Relaxed structures from a DFT study of Gd on Ga's site in GaSb (F-43m)

They can include metastable forms and reference structures, such as a clean host or a free molecule. Learned potentials proposed many of the starting structures, and made any amorphous part.

A periodic cell (Ga63GdSb64), relaxed in r2SCAN+rVV10:
128
Lattice="-12.2093 0 12.2093 0 12.2093 12.2093 -12.2093 12.2093 0" pbc="T T T"
Ga -6.101 6.099 0.001
Ga -6.101 3.063 3.061
Ga -9.153 6.113 3.057
Ga -12.21 9.131 3.111
Ga -15.291 12.21 3.114
Sb -4.572 4.59 4.584
Sb -7.629 7.645 4.58
Sb -10.668 10.709 4.564
Sb -13.719 13.758 4.565
Ga -0.021 6.041 6.038
Ga -6.168 12.194 6.042
Ga -6.106 -0.001 6.106
Ga -9.151 3.063 6.111
Ga -12.209 6.098 6.111
Ga -6.109 6.111 6.101
Ga -15.265 9.151 6.113
Ga -9.169 9.171 6.099
Ga -3.053 9.168 6.117
Ga -12.218 12.208 6.092
Ga -15.261 15.256 6.102
Sb -7.625 4.59 7.637
Sb -10.683 7.634 7.626
Sb -4.577 7.637 7.632
Sb -13.736 10.683 7.627
Sb -7.634 10.687 7.636
Sb -16.788 13.735 7.631
Sb -10.686 13.734 7.621
Sb -13.737 16.784 7.634
Ga -12.198 3.108 9.144
Ga -21.306 12.21 9.13
Ga -6.107 3.049 9.158
Ga -15.262 6.109 9.158
Ga -9.157 6.117 9.16
Ga -3.055 6.113 9.154
Ga -18.307 9.152 9.155
Ga -12.215 9.155 9.153
Ga -6.093 9.167 9.157
Ga -15.266 12.204 9.154
Ga -9.166 12.215 9.158
Ga -12.206 15.255 9.156
Ga -6.126 15.281 9.165
Ga -9.136 18.288 9.163
Sb -10.655 4.582 10.701
Sb -13.735 7.631 10.684
Sb -7.63 7.648 10.685
Sb -16.792 10.684 10.684
Sb -10.688 10.682 10.681
Sb -4.567 10.707 10.7
Sb -13.74 13.734 10.679
Sb -7.632 13.734 10.684
Sb -19.853 13.76 10.7
Sb -16.784 16.785 10.682
Sb -10.685 16.787 10.683
Sb -13.723 19.851 10.696
Gd -1.283 10.914 10.932
Ga -15.278 3.108 12.222
Ga -6.175 6.038 12.189
Ga -12.214 6.097 12.206
Ga -21.311 9.132 12.21
Ga -15.267 9.155 12.205
Ga -9.165 9.163 12.215
Ga -18.328 12.209 12.202
Ga -12.211 12.212 12.208
Ga -6.1 12.24 12.24
Ga -15.263 15.255 12.213
Ga -9.154 15.265 12.215
Ga -12.186 18.319 12.234
Ga -21.49 15.145 12.287
Ga -15.349 21.292 12.412
Sb -23.148 13.483 13.481
Sb -16.793 7.634 13.735
Sb -10.684 7.624 13.735
Sb -13.738 10.682 13.731
Sb -7.631 10.686 13.736
Sb -16.796 13.734 13.734
Sb -10.682 13.736 13.737
Sb -19.902 16.725 13.711
Sb -13.735 16.787 13.735
Sb -7.63 16.791 13.739
Sb -10.673 19.861 13.746
Sb -13.718 4.58 13.764
Sb -19.855 10.709 13.751
Sb -4.559 13.751 13.755
Sb -16.889 19.732 13.785
Sb -13.716 22.915 13.861
Ga -21.487 12.299 15.142
Ga -24.34 15.146 15.14
Ga -18.344 15.251 15.249
Ga -21.381 18.282 15.248
Ga -15.259 6.117 15.261
Ga -18.32 9.171 15.251
Ga -12.204 9.163 15.254
Ga -6.13 9.157 15.279
Ga -15.261 12.216 15.254
Ga -9.151 12.218 15.268
Ga -12.204 15.265 15.266
Ga -15.257 18.287 15.284
Sb -19.899 13.718 16.73
Sb -22.918 16.728 16.729
Sb -13.734 7.648 16.789
Sb -16.782 10.687 16.784
Sb -10.682 10.686 16.789
Sb -13.734 13.734 16.788
Sb -7.626 13.742 16.794
Sb -16.811 16.771 16.777
Sb -10.679 16.791 16.79
Sb -19.854 19.813 16.773
Sb -13.743 19.817 16.81
Sb -16.809 22.879 16.808
Ga -9.141 9.156 18.29
Ga -12.18 12.239 18.321
Ga -21.38 15.252 18.285
Ga -15.256 15.279 18.294
Ga -18.317 18.309 18.312
Sb -16.885 13.785 19.746
Sb -22.844 19.735 19.743
Sb -19.851 16.771 19.818
Sb -13.741 16.796 19.833
Sb -16.791 19.832 19.837
Sb -19.823 22.879 19.821
Sb -13.719 10.706 19.854
Sb -10.666 13.751 19.862
Ga -15.323 12.43 21.305
Ga -24.214 21.296 21.285
Sb -13.687 13.854 22.942
Sb -16.796 16.798 22.888
Sb -19.82 19.819 22.885
Sb -22.769 22.923 22.92

A periodic cell (Ga63GdSb64, charge -1, atomic moments summing to 0.5 μB), relaxed in r2SCAN+rVV10:
128
Lattice="-12.2093 0 12.2093 0 12.2093 12.2093 -12.2093 12.2093 0" pbc="T T T"
Ga -12.215 9.155 3.082
Sb -13.72 13.75 4.549
Sb -4.576 4.573 4.573
Sb -7.633 7.626 4.576
Sb -10.66 10.696 4.559
Ga -0.022 6.051 6.048
Ga -6.166 12.192 6.048
Ga -6.114 6.093 6.096
Ga -9.169 9.161 6.097
Ga -3.064 9.157 6.108
Ga -12.221 12.202 6.074
Ga -15.259 15.248 6.094
Ga -9.168 15.252 6.084
Sb -7.635 4.576 7.632
Sb -10.685 7.625 7.628
Sb -4.587 7.625 7.622
Sb -13.735 10.683 7.624
Sb -7.637 10.677 7.628
Sb -16.792 13.734 7.626
Sb -10.693 13.724 7.613
Sb -13.743 16.782 7.63
Ga -3.066 6.106 9.15
Ga -6.111 9.148 9.145
Ga -9.168 12.212 9.15
Ga -12.209 15.254 9.149
Ga -6.117 3.041 9.161
Ga -12.21 3.096 9.155
Ga -15.264 6.106 9.158
Ga -9.169 6.099 9.165
Ga -12.216 9.155 9.151
Ga -21.345 12.194 9.158
Ga -15.27 12.204 9.151
Ga -6.121 15.278 9.169
Ga -9.136 18.293 9.168
Sb -10.661 4.563 10.707
Sb -13.734 7.628 10.682
Sb -7.639 7.632 10.678
Sb -16.794 10.683 10.684
Sb -10.687 10.68 10.679
Sb -4.619 10.679 10.694
Sb -13.739 13.732 10.678
Sb -7.635 13.732 10.68
Sb -19.863 13.753 10.697
Sb -16.791 16.781 10.677
Sb -10.688 16.784 10.681
Sb -13.73 19.827 10.68
Gd -1.386 10.849 10.834
Ga -15.26 3.084 12.195
Ga -12.216 6.091 12.203
Ga -6.164 6.052 12.191
Ga -21.341 9.159 12.199
Ga -15.269 9.155 12.205
Ga -9.164 9.159 12.212
Ga -18.342 12.205 12.201
Ga -12.212 12.211 12.208
Ga -6.109 12.24 12.233
Ga -15.27 15.256 12.21
Ga -9.159 15.264 12.21
Ga -12.198 18.319 12.222
Ga -6.108 18.314 12.207
Ga -21.479 15.149 12.306
Ga -15.337 21.306 12.41
Sb -23.141 13.483 13.485
Sb -13.713 4.56 13.75
Sb -16.79 7.626 13.733
Sb -10.689 7.624 13.728
Sb -13.737 10.68 13.732
Sb -7.632 10.685 13.732
Sb -16.802 13.728 13.728
Sb -10.683 13.733 13.736
Sb -4.55 13.739 13.732
Sb -19.888 16.738 13.716
Sb -13.737 16.784 13.731
Sb -7.629 16.785 13.735
Sb -10.683 19.86 13.733
Sb -19.858 10.697 13.755
Sb -16.876 19.748 13.781
Sb -13.654 22.956 13.796
Ga -21.483 12.298 15.145
Ga -24.324 15.149 15.147
Ga -15.258 6.097 15.249
Ga -9.169 6.085 15.252
Ga -18.325 9.162 15.251
Ga -12.208 9.159 15.258
Ga -6.124 9.166 15.278
Ga -15.268 12.212 15.254
Ga -9.158 12.211 15.265
Ga -18.337 15.252 15.256
Ga -12.21 15.265 15.263
Ga -6.098 15.256 15.253
Ga -15.253 18.294 15.283
Ga -9.166 18.319 15.251
Ga -15.267 24.399 15.28
Sb -19.895 13.711 16.734
Sb -22.913 16.737 16.738
Sb -13.742 7.635 16.782
Sb -16.789 10.68 16.783
Sb -10.687 10.685 16.788
Sb -13.737 13.731 16.785
Sb -7.631 13.738 16.784
Sb -16.799 16.773 16.782
Sb -10.682 16.788 16.788
Sb -19.85 19.825 16.776
Sb -13.735 19.834 16.795
Sb -16.797 22.889 16.797
Ga -9.14 9.167 18.299
Ga -12.186 12.239 18.317
Ga -6.11 12.209 18.312
Ga -15.251 15.276 18.304
Ga -9.162 15.258 18.319
Ga -18.316 18.315 18.314
Ga -12.212 18.314 18.311
Ga -15.267 21.365 18.316
Sb -22.844 19.745 19.749
Sb -13.713 10.681 19.822
Sb -16.878 13.775 19.751
Sb -19.846 16.773 19.826
Sb -13.734 16.798 19.834
Sb -16.787 19.836 19.84
Sb -19.831 22.891 19.834
Sb -10.678 13.745 19.866
Ga -15.342 12.4 21.303
Ga -24.208 21.297 21.302
Ga -18.313 21.364 21.363
Sb -13.666 13.81 22.94
Sb -16.794 16.796 22.891
Sb -19.832 19.835 22.892
Sb -22.84 22.962 22.969

A periodic cell (Ga26GdSb27), relaxed in r2SCAN+rVV10:
54
Lattice="9.157 0 -9.157 0 9.157 -9.157 9.157 9.157 0" pbc="T T T"
Ga 15.208 15.199 -18.295
Sb 10.702 10.473 -17.032
Sb 13.694 13.661 -16.805
Sb 16.762 16.692 -16.8
Ga 9.433 12.236 -15.268
Ga 15.134 18.11 -15.152
Sb 10.695 7.596 -13.791
Sb 13.728 10.647 -13.777
Sb 16.783 13.683 -13.75
Sb 7.655 10.662 -13.742
Sb 10.693 13.808 -13.653
Sb 13.615 16.709 -13.641
Ga 9.192 9.101 -12.236
Ga 12.22 12.164 -12.249
Ga 15.288 15.229 -12.228
Ga 9.235 15.395 -12.078
Ga 12.118 18.267 -12.114
Sb 4.626 10.668 -10.752
Sb 10.706 4.531 -10.729
Sb 7.642 7.609 -10.702
Sb 13.756 7.603 -10.709
Sb 16.91 10.571 -10.739
Sb 10.682 10.67 -10.707
Sb 7.656 13.767 -10.683
Sb 13.643 13.804 -10.74
Sb 10.509 17.046 -10.454
Ga 15.224 12.279 -9.403
Ga 9.193 6.065 -9.206
Ga 6.112 9.14 -9.178
Ga 12.207 9.108 -9.204
Ga 3.08 12.143 -9.213
Ga 9.162 12.204 -9.171
Ga 12.122 15.368 -9.235
Gd 7.733 1.333 -7.767
Sb 7.649 4.576 -7.651
Sb 4.597 7.6 -7.66
Sb 10.679 7.612 -7.651
Sb 7.645 10.663 -7.655
Sb 13.709 10.67 -7.664
Sb 10.688 13.76 -7.673
Ga 3.06 9.146 -6.162
Ga 6.133 6.117 -6.104
Ga 12.195 6.059 -6.139
Ga 9.168 9.149 -6.109
Ga 6.103 12.172 -6.13
Ga 12.207 12.236 -6.134
Ga 9.127 15.21 -6.103
Sb 4.604 4.573 -4.608
Sb 7.661 7.625 -4.566
Sb 10.726 10.669 -4.605
Ga 6.152 3.083 -3.069
Ga 3.063 6.089 -3.078
Ga 6.106 9.167 -3.077
Ga 9.166 12.175 -3.104

A periodic cell (Ga26GdSb27, charge +1, net moment 1 μB), relaxed in HSE06:
54
Lattice="9.157 0 -9.157 0 9.157 -9.157 9.157 9.157 0" pbc="T T T"
Ga 12.106 12.117 -18.285
Sb 10.517 10.469 -16.959
Sb 13.643 13.664 -16.791
Sb 16.349 16.566 -16.305
Ga 9.191 12.115 -15.365
Ga 12.173 9.229 -15.3
Ga 15.251 12.239 -15.251
Ga 9.157 6.1 -15.111
Sb 10.68 13.666 -13.828
Sb 10.703 7.691 -13.7
Sb 13.721 10.695 -13.748
Sb 7.667 10.783 -13.667
Sb 16.783 13.681 -13.654
Sb 13.731 16.807 -13.74
Ga 6.119 6.128 -12.188
Ga 12.193 6.123 -12.179
Ga 9.154 9.183 -12.178
Ga 15.271 9.236 -12.194
Ga 12.217 12.239 -12.219
Ga 9.137 3.002 -12.133
Sb 11.182 16.552 -11.125
Sb 10.681 4.565 -10.671
Sb 7.646 7.646 -10.668
Sb 13.719 7.684 -10.685
Sb 10.685 10.735 -10.681
Sb 13.816 13.675 -10.682
Sb 16.891 10.568 -10.576
Sb 4.652 10.786 -10.644
Sb 7.691 13.876 -10.621
Gd 9.054 17.367 -9.27
Ga 6.181 3.001 -9.168
Ga 9.158 6.09 -9.156
Ga 6.138 9.183 -9.156
Ga 12.185 9.183 -9.151
Ga 3.205 6.095 -9.143
Ga 15.133 6.101 -9.121
Ga 9.165 12.242 -9.147
Sb 13.667 10.785 -7.66
Sb 10.635 13.87 -7.673
Sb 7.647 4.565 -7.63
Sb 10.667 7.648 -7.646
Sb 4.62 7.689 -7.605
Sb 7.633 10.735 -7.624
Ga 3.025 3.195 -6.129
Ga 6.141 6.121 -6.113
Ga 12.189 6.12 -6.127
Ga 9.165 9.183 -6.125
Ga 5.981 0.264 -5.979
Sb 4.582 4.652 -4.573
Sb 7.631 7.687 -4.587
Sb 10.654 10.784 -4.641
Ga 3.18 0.265 -3.171
Ga 9.196 6.101 -3.177
Ga 6.141 3.199 -3.018

A periodic cell (Ga26GdSb27, charge -1, net moment 1 μB), relaxed in HSE06:
54
Lattice="9.157 0 -9.157 0 9.157 -9.157 9.157 9.157 0" pbc="T T T"
Ga 12.061 12.069 -18.283
Ga 15.137 15.214 -18.091
Sb 10.351 10.42 -17.117
Sb 13.629 13.59 -16.76
Sb 16.824 16.839 -16.708
Ga 12.071 9.29 -15.4
Ga 9.186 12.074 -15.409
Ga 12.223 15.235 -15.251
Ga 9.15 6.12 -15.21
Ga 6.098 9.148 -15.216
Ga 15.282 12.203 -15.225
Sb 13.691 10.674 -13.78
Sb 10.716 13.589 -13.845
Sb 10.708 7.685 -13.741
Sb 7.638 10.717 -13.722
Sb 16.803 13.736 -13.704
Sb 13.744 16.772 -13.725
Ga 9.391 15.206 -12.328
Ga 9.185 3.1 -12.168
Ga 6.129 6.112 -12.184
Ga 12.237 6.179 -12.188
Ga 3.099 9.148 -12.209
Ga 9.168 9.176 -12.202
Ga 12.247 12.202 -12.189
Ga 15.32 9.464 -12.143
Sb 10.735 4.628 -10.668
Sb 7.651 7.653 -10.662
Sb 4.595 10.718 -10.673
Sb 10.698 10.697 -10.657
Sb 13.764 13.737 -10.666
Sb 13.73 7.688 -10.609
Sb 7.67 13.793 -10.648
Sb 10.759 16.839 -10.643
Sb 17.077 10.817 -10.394
Ga 3.101 6.121 -9.159
Ga 6.143 3.097 -9.13
Ga 9.176 6.113 -9.138
Ga 6.113 9.175 -9.144
Ga 12.226 9.198 -9.085
Ga 9.196 12.238 -9.117
Sb 7.642 4.629 -7.58
Sb 10.709 7.639 -7.604
Sb 4.574 7.686 -7.602
Sb 7.659 10.695 -7.612
Sb 13.77 10.729 -7.589
Sb 10.706 13.79 -7.605
Ga 3.079 3.102 -6.074
Ga 6.128 6.182 -6.072
Ga 9.229 9.195 -6.084
Sb 7.713 7.681 -4.572
Sb 4.607 4.65 -4.549
Sb 10.724 10.727 -4.539
Ga 6.128 3.105 -3.03
Gd 7.802 7.827 -1.353

A periodic cell (Ga26GdSb27, charge -3, net moment 1 μB), relaxed in HSE06:
54
Lattice="9.157 0 -9.157 0 9.157 -9.157 9.157 9.157 0" pbc="T T T"
Ga 15.122 15.12 -18.064
Sb 10.348 10.413 -17.089
Sb 16.793 16.798 -16.756
Sb 13.576 13.56 -16.719
Ga 12.091 9.261 -15.401
Ga 9.234 12.119 -15.355
Ga 12.2 15.239 -15.251
Ga 9.13 6.107 -15.228
Ga 6.124 9.164 -15.244
Sb 13.7 10.64 -13.75
Sb 10.704 13.701 -13.78
Sb 13.762 16.772 -13.761
Sb 10.7 7.666 -13.737
Sb 7.632 10.759 -13.715
Sb 16.81 13.699 -13.701
Ga 9.181 3.039 -12.154
Ga 6.12 6.095 -12.202
Ga 12.258 6.18 -12.169
Ga 9.159 9.188 -12.21
Ga 15.389 9.389 -12.205
Ga 12.242 12.222 -12.224
Ga 6.102 12.254 -12.157
Ga 12.249 18.287 -12.232
Ga 9.592 15.336 -12.081
Sb 10.733 4.607 -10.678
Sb 7.647 7.641 -10.67
Sb 4.584 10.69 -10.704
Sb 10.694 10.722 -10.665
Sb 13.728 13.762 -10.667
Sb 13.8 7.655 -10.595
Sb 7.535 13.76 -10.568
Sb 17.065 10.745 -10.386
Sb 10.866 17.38 -10.252
Ga 6.148 3.099 -9.177
Ga 3.029 6.209 -9.222
Ga 9.173 6.091 -9.138
Ga 6.085 9.156 -9.145
Ga 12.251 9.186 -9.137
Ga 2.904 12.029 -9.138
Ga 9.141 12.248 -9.132
Sb 7.641 4.612 -7.573
Sb 4.582 7.642 -7.59
Sb 10.722 7.649 -7.638
Sb 7.649 10.678 -7.624
Sb 13.769 10.741 -7.616
Sb 10.694 13.799 -7.648
Ga 3.077 3.132 -6.106
Ga 6.162 6.198 -6.06
Ga 9.228 9.196 -6.112
Ga 6.107 12.168 -6.063
Sb 4.619 4.651 -4.554
Sb 7.759 7.7 -4.605
Sb 10.745 10.733 -4.575
Gd 7.903 7.716 -1.438

A periodic cell (Ga26GdSb27, charge +2), relaxed in DD-RSH-CAM:
54
Lattice="9.157 0 -9.157 0 9.157 -9.157 9.157 9.157 0" pbc="T T T"
Sb 10.467 10.366 -17.007
Sb 13.633 13.613 -16.804
Sb 16.2 16.716 -16.202
Ga 9.172 12.052 -15.393
Ga 12.168 9.233 -15.307
Ga 15.244 12.224 -15.242
Ga 9.058 6.171 -15.08
Sb 10.665 13.612 -13.84
Sb 10.699 7.697 -13.699
Sb 13.732 10.672 -13.738
Sb 13.732 16.658 -13.734
Sb 7.675 10.82 -13.583
Sb 16.803 13.61 -13.63
Ga 12.176 6.115 -12.178
Ga 9.164 9.167 -12.15
Ga 15.295 9.232 -12.17
Ga 12.226 12.223 -12.228
Ga 6.172 6.054 -12.138
Sb 11.274 16.711 -11.271
Sb 10.68 4.528 -10.68
Sb 7.663 7.62 -10.65
Sb 13.696 7.692 -10.697
Sb 10.673 10.76 -10.674
Sb 13.84 13.607 -10.667
Sb 4.74 10.827 -10.627
Sb 7.741 14.019 -10.573
Sb 16.994 10.368 -10.474
Ga 9.159 6.037 -9.155
Ga 3.235 6.168 -9.248
Ga 12.152 9.169 -9.163
Ga 15.394 12.057 -9.167
Ga 9.16 12.286 -9.153
Gd 9.154 16.995 -9.161
Ga 15.088 6.165 -9.066
Ga 6.17 9.167 -9.144
Ga 2.921 12.057 -9.142
Sb 10.651 7.624 -7.662
Sb 13.574 10.832 -7.678
Sb 10.569 14.033 -7.743
Sb 7.636 4.527 -7.632
Sb 4.622 7.694 -7.611
Sb 7.645 10.76 -7.633
Ga 2.971 3.329 -6.183
Ga 12.141 6.054 -6.174
Ga 9.155 9.168 -6.154
Ga 6.142 6.114 -6.132
Ga 5.858 0.457 -5.866
Sb 10.643 10.827 -4.731
Sb 4.579 4.674 -4.577
Sb 7.618 7.694 -4.61
Ga 3.297 0.46 -3.284
Ga 9.253 6.163 -3.226
Ga 6.184 3.317 -2.975
Ga 9.144 12.056 -2.92

A periodic cell (Ga26GdSb27, charge +1, net moment 1 μB), relaxed in DD-RSH-CAM with forces of up to 0.21 eV/Å left:
54
Lattice="9.157 0 -9.157 0 9.157 -9.157 9.157 9.157 0" pbc="T T T"
Ga 12.095 12.107 -18.279
Sb 10.487 10.439 -16.99
Sb 13.637 13.66 -16.794
Sb 16.336 16.563 -16.289
Ga 9.197 12.104 -15.376
Ga 12.163 9.241 -15.31
Ga 15.25 12.243 -15.251
Ga 9.159 6.105 -15.108
Sb 10.677 13.663 -13.834
Sb 10.709 7.696 -13.702
Sb 13.72 10.695 -13.749
Sb 7.672 10.791 -13.663
Sb 13.73 16.817 -13.741
Sb 16.785 13.679 -13.649
Ga 6.115 6.131 -12.191
Ga 12.194 6.123 -12.178
Ga 9.155 9.182 -12.178
Ga 15.279 9.248 -12.186
Ga 12.217 12.243 -12.22
Ga 9.134 2.994 -12.124
Sb 11.199 16.549 -11.138
Sb 10.682 4.562 -10.67
Sb 7.646 7.644 -10.668
Sb 13.724 7.688 -10.689
Sb 10.686 10.734 -10.683
Sb 13.82 13.673 -10.68
Sb 4.657 10.793 -10.638
Sb 7.698 13.887 -10.614
Sb 16.918 10.544 -10.549
Gd 9.05 17.32 -9.275
Ga 6.19 2.993 -9.172
Ga 9.158 6.087 -9.156
Ga 6.138 9.181 -9.155
Ga 12.185 9.181 -9.153
Ga 3.208 6.098 -9.141
Ga 15.132 6.104 -9.119
Ga 9.165 12.24 -9.147
Sb 13.661 10.791 -7.666
Sb 10.628 13.88 -7.68
Sb 7.647 4.562 -7.628
Sb 10.667 7.646 -7.646
Sb 4.618 7.693 -7.598
Sb 7.631 10.735 -7.622
Ga 3.018 3.203 -6.135
Ga 6.142 6.121 -6.112
Ga 12.191 6.123 -6.124
Ga 9.163 9.181 -6.125
Ga 5.979 0.279 -5.977
Sb 4.582 4.651 -4.573
Sb 7.627 7.691 -4.582
Sb 10.648 10.79 -4.646
Ga 3.182 0.281 -3.173
Ga 9.198 6.104 -3.178
Ga 6.147 3.208 -3.012

A periodic cell (Ga26GdSb27), relaxed in DD-RSH-CAM with forces of up to 0.12 eV/Å left:
54
Lattice="9.157 0 -9.157 0 9.157 -9.157 9.157 9.157 0" pbc="T T T"
Ga 12.051 12.055 -18.251
Ga 15.191 15.206 -18.063
Sb 10.318 10.37 -17.153
Sb 13.615 13.613 -16.759
Sb 16.837 16.846 -16.626
Ga 12.039 9.276 -15.432
Ga 9.224 12.058 -15.42
Ga 9.184 6.098 -15.176
Ga 6.106 9.191 -15.172
Ga 15.28 12.226 -15.235
Ga 12.222 15.272 -15.25
Sb 10.713 13.616 -13.854
Sb 13.632 10.701 -13.839
Sb 10.725 7.696 -13.729
Sb 7.673 10.743 -13.706
Sb 16.8 13.737 -13.692
Sb 13.755 16.781 -13.714
Ga 9.414 15.211 -12.275
Ga 9.206 3.123 -12.166
Ga 6.139 6.126 -12.172
Ga 12.258 6.182 -12.181
Ga 3.142 9.193 -12.206
Ga 9.178 9.181 -12.189
Ga 15.259 9.482 -12.213
Ga 12.236 12.226 -12.191
Sb 7.662 7.662 -10.653
Sb 10.71 10.707 -10.657
Sb 13.775 13.738 -10.669
Sb 10.755 4.635 -10.64
Sb 13.817 7.695 -10.636
Sb 4.612 10.743 -10.641
Sb 7.678 13.8 -10.637
Sb 10.845 16.852 -10.627
Sb 16.957 10.809 -10.508
Ga 6.142 3.124 -9.105
Ga 3.135 6.099 -9.126
Ga 9.186 6.13 -9.129
Ga 6.126 9.18 -9.135
Ga 12.253 9.208 -9.105
Ga 9.206 12.236 -9.107
Sb 7.675 4.635 -7.559
Sb 4.587 7.697 -7.588
Sb 10.709 7.669 -7.605
Sb 7.658 10.706 -7.603
Sb 13.784 10.729 -7.584
Sb 10.719 13.78 -7.593
Ga 3.088 3.091 -6.065
Ga 6.134 6.182 -6.056
Ga 9.21 9.208 -6.059
Sb 4.612 4.642 -4.546
Sb 7.68 7.694 -4.496
Sb 10.727 10.728 -4.525
Ga 6.134 3.112 -3.025
Gd 7.93 7.867 -1.225

A periodic cell (Ga26GdSb27, charge -1, net moment 1 μB), relaxed in DD-RSH-CAM with forces of up to 0.13 eV/Å left:
54
Lattice="9.157 0 -9.157 0 9.157 -9.157 9.157 9.157 0" pbc="T T T"
Ga 12.041 12.049 -18.274
Ga 15.14 15.217 -18.077
Sb 10.316 10.372 -17.152
Sb 13.62 13.578 -16.765
Sb 16.848 16.86 -16.717
Ga 12.054 9.301 -15.416
Ga 9.195 12.054 -15.43
Ga 12.224 15.233 -15.252
Ga 9.15 6.123 -15.211
Ga 6.103 9.149 -15.218
Ga 15.281 12.202 -15.225
Sb 10.712 13.577 -13.855
Sb 13.68 10.669 -13.791
Sb 10.713 7.691 -13.747
Sb 7.642 10.723 -13.725
Sb 16.806 13.733 -13.702
Sb 13.743 16.775 -13.726
Ga 9.407 15.209 -12.324
Ga 9.184 3.094 -12.16
Ga 6.129 6.113 -12.184
Ga 12.241 6.186 -12.189
Ga 3.096 9.149 -12.204
Ga 9.168 9.176 -12.205
Ga 12.247 12.202 -12.19
Ga 15.32 9.484 -12.143
Sb 10.742 4.627 -10.668
Sb 7.652 7.653 -10.661
Sb 4.593 10.723 -10.67
Sb 10.698 10.696 -10.657
Sb 13.765 13.735 -10.663
Sb 13.746 7.694 -10.614
Sb 7.672 13.805 -10.646
Sb 10.75 16.86 -10.618
Sb 17.09 10.799 -10.381
Ga 3.1 6.124 -9.159
Ga 6.15 3.092 -9.132
Ga 9.176 6.109 -9.137
Ga 6.11 9.176 -9.143
Ga 12.23 9.197 -9.088
Ga 9.195 12.241 -9.119
Sb 7.643 4.628 -7.572
Sb 10.709 7.639 -7.604
Sb 4.568 7.692 -7.598
Sb 7.66 10.695 -7.613
Sb 13.771 10.73 -7.59
Sb 10.705 13.793 -7.606
Ga 3.078 3.103 -6.074
Ga 6.127 6.189 -6.068
Ga 9.226 9.194 -6.08
Sb 7.709 7.687 -4.555
Sb 4.608 4.651 -4.548
Sb 10.723 10.728 -4.536
Ga 6.131 3.109 -3.026
Gd 7.805 7.823 -1.349

A periodic cell (Ga26GdSb27, charge -2), relaxed in DD-RSH-CAM:
54
Lattice="9.157 0 -9.157 0 9.157 -9.157 9.157 9.157 0" pbc="T T T"
Ga 15.167 15.106 -18.063
Sb 10.317 10.378 -17.129
Sb 13.551 13.577 -16.753
Sb 16.811 16.8 -16.719
Ga 12.046 9.225 -15.444
Ga 9.242 12.083 -15.368
Ga 9.137 6.08 -15.212
Ga 6.131 9.172 -15.225
Ga 15.241 12.193 -15.244
Sb 13.616 10.661 -13.827
Sb 10.684 13.703 -13.814
Sb 13.762 16.764 -13.769
Sb 10.694 7.662 -13.737
Sb 7.642 10.761 -13.709
Sb 16.793 13.687 -13.699
Ga 15.301 9.411 -12.289
Ga 9.178 3.048 -12.151
Ga 6.12 6.098 -12.202
Ga 12.272 6.185 -12.181
Ga 9.155 9.182 -12.208
Ga 6.108 12.249 -12.16
Ga 12.211 12.234 -12.238
Ga 12.264 18.289 -12.244
Ga 9.624 15.333 -12.08
Sb 10.74 4.618 -10.671
Sb 7.641 7.641 -10.67
Sb 4.585 10.693 -10.699
Sb 10.691 10.721 -10.674
Sb 13.721 13.752 -10.685
Sb 13.859 7.671 -10.632
Sb 7.576 13.749 -10.587
Sb 16.921 10.717 -10.494
Sb 10.928 17.376 -10.224
Ga 6.133 3.126 -9.152
Ga 3.044 6.17 -9.198
Ga 12.264 9.202 -9.154
Ga 9.173 6.105 -9.141
Ga 6.077 9.148 -9.147
Ga 2.886 12.01 -9.143
Ga 9.147 12.226 -9.121
Sb 7.665 4.612 -7.563
Sb 4.584 7.625 -7.586
Sb 10.706 7.674 -7.644
Sb 7.627 10.675 -7.619
Sb 13.78 10.73 -7.61
Sb 10.695 13.778 -7.639
Ga 3.08 3.118 -6.103
Ga 12.189 6.102 -6.111
Ga 6.16 6.179 -6.05
Ga 9.202 9.208 -6.085
Sb 4.618 4.633 -4.555
Sb 10.743 10.731 -4.566
Sb 7.711 7.696 -4.543
Gd 7.975 7.7 -1.371

A periodic cell (Ga26GdSb27, charge -4), relaxed in DD-RSH-CAM:
54
Lattice="9.157 0 -9.157 0 9.157 -9.157 9.157 9.157 0" pbc="T T T"
Sb 10.662 10.792 -16.9
Sb 16.814 16.736 -16.788
Sb 13.814 13.663 -16.654
Ga 12.199 9.352 -15.327
Ga 9.233 12.266 -15.264
Ga 12.248 15.255 -15.25
Ga 18.198 15.152 -15.233
Ga 15.3 18.224 -15.227
Ga 15.31 12.159 -15.041
Sb 10.648 7.675 -13.89
Sb 7.637 10.73 -13.752
Sb 10.772 13.72 -13.677
Sb 13.79 16.738 -13.66
Sb 13.916 10.367 -13.631
Sb 17.082 13.498 -13.513
Ga 12.145 6.149 -12.299
Ga 12.361 12.065 -12.315
Ga 15.346 15.071 -12.277
Ga 9.155 9.128 -12.25
Ga 9.294 15.365 -12.23
Ga 12.199 18.274 -12.207
Sb 15.99 11.364 -11.436
Sb 10.619 4.561 -10.834
Sb 7.572 7.624 -10.732
Sb 13.682 7.602 -10.716
Sb 10.667 10.718 -10.738
Sb 4.533 10.769 -10.698
Sb 13.628 13.785 -10.681
Sb 7.633 13.892 -10.702
Sb 10.438 17.128 -10.594
Gd 17.501 9.888 -9.371
Ga 12.025 15.421 -9.352
Ga 9.133 6.066 -9.242
Ga 12.174 9.145 -9.209
Ga 6.074 9.199 -9.185
Ga 9.133 12.265 -9.205
Ga 12.211 3.243 -9.135
Ga 15.157 6.115 -9.071
Ga 15.136 12.248 -9.122
Sb 10.678 7.578 -7.682
Sb 4.473 7.678 -7.715
Sb 10.679 13.821 -7.699
Sb 7.601 4.591 -7.638
Sb 13.718 10.616 -7.6
Sb 7.613 10.741 -7.647
Ga 6.062 6.192 -6.17
Ga 9.191 9.172 -6.182
Ga 12.212 12.259 -6.183
Sb 7.678 7.637 -4.66
Sb 10.755 10.683 -4.665
Sb 4.582 4.622 -4.623
Ga 6.127 3.12 -3.04
Ga 0.497 2.12 -2.329
Ga 6.941 8.517 -2.258
